r²SCAN+D3(BJ) predicts that C6H15N3O7 (P21) (at 1 GPa) has a volume of 8 A^3/atom. When C6H15N3O7 (P21) at ambient pressure is measured, the volume is 8.83 Å³/atom (293 K, diffraction).

PBEsol predicts that Fe1 Rh5 (No. 123) (at 5 GPa) (remark: not the ground state) has a volume of 13 A^3/atom.